Simulation summary

r2SCAN gives ClCoLiSe (I2$_{1}$2$_{1}$2$_{1}$, #24) a volume of 21.8 Å³/atom.
r2SCAN+U gives Mn$_{2}$VF$_{6}$ (manganese vanadium fluoride) (P$\bar{3}$1m, #162) a magnetic moment of 0.78 μB/atom.
PBE predicts that NaFeO$_{3}$ (sodium iron oxide) (Pnma, #62) has a volume of 9.8 Å³/atom.
r2SCAN gives the Li-Sr-In compound LiSr$_{2}$In (Fm$\bar{3}$m, #225) a formation energy of -0.33 eV/atom.
r2SCAN+rVV10 predicts that inverse perovskite AuORb$_{3}$ has a formation energy of -0.74 eV/atom.
r2SCAN+rVV10 gives monoclinic As2Se3 (P21/c) a density of 4.91 g/cm³, an energy above competing phases of -34 meV/atom and a cohesive energy of 2.98 eV/atom. When it is measured, the density is 4.85 g/cm³ (monoclinic, single crystal, 293 K). When As2Se3 (phase not stated) is measured, the cohesive energy is 2.93 eV per atom (heats of formation).
r2SCAN gives GdScSb (gadolinium scandium antimonide) (P4/nmm, #129) (element: H) a mean binding energy of the H that fills it of 0.84 eV.
a Pourbaix diagram (r2SCAN+U, with tabulated energies of ions and oxides) predicts that MnMo$_{2}$O$_{4}$ (manganese molybdenum oxide) (Fd$\bar{3}$m, #227) (pH: 7) has a driving force to decompose in water at pH 7 and 1.23 V of 0.99 eV per atom, a share of its atoms other than O and H that dissolve or leave as gas at pH 7 and 1.23 V of 67 % and a volume of the solids with oxygen that it turns into at pH 7 and 1.23 V, over its own of 0.3.
r2SCAN+rVV10 predicts that BiBr$_{4}$O$_{4}$Y$_{3}$ (P4mm, #99) has a formation energy of -2.77 eV/atom.
r2SCAN gives Al$_{2}$B$_{2}$BaO$_{7}$ (R32, #155) a bulk modulus of 96 GPa.
vdW-DF3-opt2 predicts that Br$_{2}$O$_{2}$TlY (P2$_{1}$/m, #11) has a density of 5.71 g/cm³ and an energy above competing phases of 92 meV/atom.
r2SCAN gives ClO$_{4}$Sb$_{2}$Y (P4/mmm, #123) a formation energy of -2.20 eV/atom.
r2SCAN predicts that Cu3Fe2O8 (R3m) has a formation energy of -0.92 eV/atom.
r2SCAN+rVV10 predicts that Cs$_{2}$AgMnTe$_{4}$ (cesium silver manganese telluride) (I$\bar{4}$m2, #119) has a density of 5.51 g/cm³, a cohesive energy of 3.04 eV/atom and a states at Fermi level of 0.09 per eV per atom.
r2SCAN gives BaCu$_{2}$O$_{4}$ (barium copper oxide) (Cmmm, #65) a magnetic moment of 0.00 μB/atom.
r2SCAN+rVV10 gives Tl2SnSe2 (P-3m1) a magnetic moment of 0.00 μB/atom.
r2SCAN predicts that Ba$_{3}$O$_{5}$Si (I4/mcm, #140) has a magnetic moment of 0.00 μB/atom.
PBE predicts that L21 MgNi$_{2}$Sn has a density of 7.33 g/cm³, an energy above competing phases of -29 meV/atom, a cohesive energy of 3.81 eV/atom and a states at Fermi level of 0.51 per eV per atom.
HSE06 gives CsHgBr (cesium mercury bromide) (P6$_{3}$/mmc, #194) a calculated band gap of 2.87 eV.
r2SCAN gives FeReN$_{2}$ (iron rhenium nitride) (P$\bar{6}$m2, #187) a volume of 11.0 Å³/atom.
r2SCAN gives BaPtH6 (R-3m) a volume of 12.1 Å³/atom.
r2SCAN predicts that NiRe2O6 (P42/mnm) has a largest atomic moment of 1.40 μB and a size of the spin polarisation at Fermi level of 13 %.
r2SCAN predicts that NaCl-type AgF has a density of 7.07 g/cm³ and a cohesive energy of 3.01 eV/atom. In the lab, it shows a density of 7.076 g/cm³ (rock salt (B1)) and a cohesive energy of 136 kcal/mol (six-coordinate structure).
r2SCAN gives HfZrCo$_{6}$B$_{4}$ (hafnium zirconium cobalt boride) (P6/mmm, #191) a volume of 10.1 Å³/atom.